Simulation summary

[PET-MAD-S 1.6+D3(BJ) (machine-learned potential)] γ-tin nitride: mean atomic volume = 13.1 Å3/atom
[PBE] Mg2ScGa3O8 in Cm: mean atomic volume = 11.3 Å3/atom
[PET-MAD-S 1.6 (machine-learned potential)] α-LiFeO2-type lithium indium oxide: mean atomic volume = 10.9 Å3/atom
[r2SCAN+D3(BJ)] MgPb in P4/mmm (remark: doubtful: it relaxed to a cell whose proportions differ from the given one's by over 8%): mean atomic volume = 24.9 Å3/atom
[vdW-DF2] Zr2Mo5CrN8 in P2/m, pressurized to 3 GPa: mean atomic volume = 11.1 Å3/atom
[PET-OMAD-S (machine-learned potential)] ordered AlAs0.25Sb0.75 in I-42m, -1.2% (001) biaxial strain: mean atomic volume = 27.1 Å3/atom
[PBEsol] BST50 (BaSrTi2O6) in Pmm2: mean atomic volume = 12.3 Å3/atom
[PET-MAD-S 1.6 (machine-learned potential)] Ba2SnTiO6 in P4/mmm, -2% (001) biaxial strain: mean atomic volume = 13.1 Å3/atom
[PBE+D3(BJ)] zinc-blende cadmium sulfide, +2% [111] uniaxial strain: mean atomic volume = 25.3 Å3/atom [observed: unstrained CdS (F-43m): volume = 24.81 Å³/atom (diffraction)]
[PBE+D3(BJ)] Al2NP in P3m1, +2.4% (10-10) biaxial strain: mean atomic volume = 15.3 Å3/atom
[PBEsol] AgAl2NbCo8 in P3m1: mean atomic volume = 12.0 Å3/atom
[PBEsol] orthorhombic nickel germanide in Pnma: mean atomic volume = 13.1 Å3/atom [observed: volume = 13.40 Å³/atom (diffraction)]
[MACE-MPA-0 (machine-learned potential)] BaSr2Sn3O9 in P-3m1: mean atomic volume = 14.1 Å3/atom
[PW91] In3GaPAs3 in R3m, +3% [11-20] uniaxial strain: mean atomic volume = 28.1 Å3/atom
[PBE] ordered InAs0.5Sb0.5 in P-4m2: mean atomic volume = 33.2 Å3/atom
[PBE] lanthanum niobate (LaNbO4) in P-4m2, pressurized to 6 GPa: mean atomic volume = 12.5 Å3/atom [observed: LaNbO4 (C2/c) at ambient pressure: volume = 13.85 Å³/atom (diffraction)]
[Tersoff (force field)] hexagonal-diamond germanium in P63/mmc: mean atomic volume = 22.6 Å3/atom [observed: Ge (Fd-3m): volume = 22.63 Å³/atom (diffraction)]
[MACE-MPA-0 (machine-learned potential)] Mg2HgIn2Pb in Pm, -3% (010) biaxial strain: mean atomic volume = 25.1 Å3/atom
[PBEsol] CuCo2AlO4 in C2/m: mean atomic volume = 9.9 Å3/atom
[PBEsol] Mn4InAlC2 in P-6m2: mean atomic volume = 11.4 Å3/atom
[PBEsol] ZrPbS in P4/nmm, at 0.5 GPa: mean atomic volume = 21.3 Å3/atom
[PBE] tin dioxide (SnO2) in P6422: mean atomic volume = 23.3 Å3/atom [observed: SnO2 (P42/mnm): volume = 11.91 Å³/atom (diffraction)]
[PET-OMat-S (machine-learned potential)] InAl2N3 in Cmc21, +0.75% uniaxial strain along [001]: mean atomic volume = 12.3 Å3/atom
[SCAN] potassium diiodoargentate (KAgI2) in P-3m1: mean atomic volume = 35.1 Å3/atom